When In2GaAlTe4 [I-42m] is calculated with HSE06 hybrid DFT, the atomic volume is 31 Å3/atom.
When Pd2Ni2AsP [P4mm] is calculated with DFT (PBEsol), the atomic volume is 13 Å3/atom.
We ran r2SCAN meta-GGA on HfRhPtIn [#119] and found that its atomic volume is 17 Å3/atom.
When rock-salt SnSe [Fm-3m] is calculated with MACE-MPA-0 (machine-learned potential), the atomic volume is 28 Å3/atom. As measured, it has a volume of 27.27 Å³/atom (diffraction).
When Pd2Au2Bi [#127] is calculated with r2SCAN meta-GGA, the atomic volume is 19 Å3/atom.
When SnGe2Se2Te [Cmc21] is calculated with r2SCAN meta-GGA, the atomic volume is 29 Å3/atom.
When Ag3In [#59] is calculated with r2SCAN meta-GGA, the atomic volume is 18 Å3/atom. In experiments on Ag3In (Pm-3m), the volume is 17.79 Å³/atom (diffraction).
We ran r2SCAN meta-GGA on SrCaSnPbTe4 [#10] and found that its atomic volume is 35 Å3/atom.
We ran MACE-MPA-0 (machine-learned potential) on BaYAs [#139] and found that its atomic volume is 32 Å3/atom.
When Mn6Fe6Co2Ni [#8] is calculated with r2SCAN meta-GGA, the atomic volume is 10 Å3/atom.
We ran CHGNet 0.3.0 (machine-learned potential) on Mn3Pt [Pm-3m] and found that its atomic volume is 12 Å3/atom.
When HfZnGa2 [#123] is calculated with DFT (PBEsol), the atomic volume is 16 Å3/atom.